First-principles data

At the revPBE level, the (010) surface plane of Al5InAs6 (Cm) (film thickness 12.2 Å) shows an ionization energy of 5.10 eV.
At the PBE+D3(BJ) level, a sheet of WMo2S3Se3 (Cm) (1L nanosheet) shows a formation enthalpy of -0.71 eV atom⁻¹.
At the PET-OMat-S (machine-learned potential) level, MgP2TiS6 (C2) (remark: not the ground state; doubtful: it includes the strain energy of another functional's geometry) shows a formation enthalpy of -0.68 eV atom⁻¹.
At the GFN1-xTB (tight binding) level, a neutral Si vacancy in SiC (I4/mmm) (under +2% of biaxial strain in the (001) plane, 32-atom cell) shows a N(E) within ~0.4 eV of E_F of 0.353 states/eV per atom.
According to HSE06@PBE, Bi2O2S (I4/mmm) has a calculated minimum vertical band gap of 2.263 eV.
At the PBEsol level, the (110) surface of CoCuAl (F-43m) (9.8 Å film) (remark: doubtful: it includes the strain energy of another functional's geometry) shows a surface energy of 0.69 J/m².
At the r2SCAN level, neutral Y_Ta (site 2 of 2) in YScTa2O8 (P2) (calculated in a cell of 24 atoms) shows a total spin magnetic moment of the cell of 2 μB and a highest spin magnetic moment among all atomic sites of 0.422 μB.
According to PBEsol, ordered Mg0.625Zn0.375O (R3m) has a calculated largest gap near E_F of 2.369 eV and a calculated highest occupied to lowest unoccupied eigenvalue gap of 2.369 eV.
According to PBE+D3(BJ), a sheet of CuC2N2S2 (P-1) (N = 2 layers) (remark: not the ground state; doubtful) has a cleavage energy E_cl of 0.23 J/m².
At the PBE+D3(BJ) level, a neutral Hf interstitial in HfSSe (P2/m) (24-atom cell) shows a largest host-atom relaxation distance of 0.113 Å.
According to PBE, a (101) film of RuNi (~8 Å slab cut parallel to the {111} planes of the cubic parent structure) has a work function Φ of 5.12 eV.
According to r2SCAN, MoGeSi (I4mm) has a cell volume per atom of 14.2 Å³ per atom.
According to PBEsol, a (110) film of InAs (~13 Å thick, outermost As replaced by N) has a work function Φ of 4.53 eV.
According to PBE+D4, neutral V_Cu (3-fold site) in covellite CuS (P63/mmc) (36-atom cell, S-rich growth conditions) (remark: doubtful: it includes the strain energy of another functional's geometry) has a ΔE_f of 0.30 eV.
According to LDA, SnSi3 (Cm) has a cell volume per atom of 22.6 Å³ per atom.
According to RPBE, the (100) surface of ZrO2 (Pca21) (10.6 Å film) (remark: doubtful: it includes the strain energy of another functional's geometry) has a surface energy of 0.88 J/m². When ZrO2 (monoclinic, P21/c) is measured, the mean surface energy is 1.9 J/m² (surface enthalpy, derived from experimental data).
At the PET-OMat-S (machine-learned potential) level, the (11-20) surface of MgCuZnO3 (P3m1) (9.6 Å film) shows a surface energy of 0.90 J/m².
According to PBE+D3(BJ), a sheet of ordered GaSe0.5S0.5 (Cm) (N = 2 layers) (remark: doubtful) has an ionization energy of 5.48 eV.
At the r2SCAN+D3(BJ) level, NbMoSSe3 (P3m1) shows a cell parameter a of 3.345 Å and a lattice parameter c of 25.50 Å.
According to r2SCAN, rosiaite-type PbSb2O6 has a cell parameter a of 5.318 Å and a lattice parameter c of 5.409 Å. Experimentally, PbSb2O6 (P-31m) has a = 5.295, c = 5.372 Å (diffraction).
According to PET-OMat-S (machine-learned potential), Cs2PbGeI2Br4 (I4/mmm) has a cell volume per atom of 42.0 Å³ per atom.
According to PBEsol, the (001) surface of Ru (Fm-3m) (15.1 Å film) has a mean distance to the closest neighbouring atom of 2.599 Å, a film thickness (nucleus to nucleus) of 13.02 Å and a shortest interatomic distance of 2.575 Å.
According to PBE, the (10-10) surface of w-BN (P63mc) (8.8 Å film) has an electron affinity (EA) of 2.58 eV. When BN (cubic, F-43m) is measured, the electron affinity is -0.3 eV.
At the PET-OMat-S (machine-learned potential) level, orthorhombic ZnSiN2 (Pna21) shows a formation enthalpy of -0.84 eV atom⁻¹.
At the rev-vdW-DF2 level, GeSb2Se2Te2 (R3m) shows a formation enthalpy of -0.16 eV atom⁻¹.
At the PBE+D3 level, the (010) surface of Ga2Al3P2As3 (Cm) (7.9 Å film) (remark: doubtful: it includes the strain energy of another functional's geometry) shows a surface energy of 0.89 J/m².
According to LDA, a sheet of Mo3SSe4Te (Cm) (N = 2 layers) (remark: doubtful) has an ionization energy of 5.62 eV.
At the PET-OMat-S (machine-learned potential) level, the (11-20) surface plane of ordered Mg0.5Zn0.5Te (R3m) (film thickness 8.8 Å) shows a surface energy of 0.25 J/m².
According to HSEsol, ordered InP0.75As0.25 (Amm2) has a calculated largest gap near E_F of 0.831 eV and a calculated highest occupied to lowest unoccupied eigenvalue gap of 0.831 eV.
At the HSE06 level, SiC3 (C2) shows a calculated electronic band gap of 3.10 eV.
At the PBE level, neutral Ag_S (site 2 of 3) in La3AgGeS7 (P63) (24-site supercell, all Δμ = 0 relative to the elemental phases) shows a ΔE_f of 3.77 eV.
At the PBE level, the (001) surface plane of B1 AlN (film thickness 16.2 Å) shows an electron affinity (EA) of 1.36 eV. As measured, AlN (phase not stated) has an electron affinity of 1.9 eV (clean surface, approximate).